[PET-OMat-S (machine-learned potential)] MoHg7 (space group No. 225): volume = 22.1 Å³ per atom
[rVV10] Hg3S2Te (space group No. 5), biaxially strained by +1.2% in the (100) plane: volume = 28.4 Å³ per atom
[r²SCAN+SOC] InPGe (space group No. 194) (remark: doubtful: it relaxed to a cell whose proportions differ from the given one's by over 8%): volume = 22.5 Å³ per atom
[SevenNet-0 (machine-learned potential)] ordered Hf0.25Ti0.75N (space group No. 12): volume = 10.2 Å³ per atom
[DFT-PBEsol] monoclinic Gd2O3 (space group No. 12): volume = 14.2 Å³ per atom [measured: Gd2O3 (Ia-3): volume = 15.80 Å³/atom (293 K, diffraction)]
[DFT-r2SCAN] Ca2N (space group R-3m): volume = 24.1 Å³ per atom [measured: volume = 24.02 Å³/atom (298 K, diffraction)]
[PET-MAD-S 1.6 (machine-learned potential)] TiNbN2 (space group No. 123), under uniaxial strain of -1% in the [110] direction: volume = 10.1 Å³ per atom
[PET-MAD-S 1.6 (machine-learned potential)] NbN (space group P63mc), at 6 GPa: volume = 12.7 Å³ per atom [measured: NbN (Fm-3m) at ambient pressure: volume = 10.47 Å³/atom (diffraction)]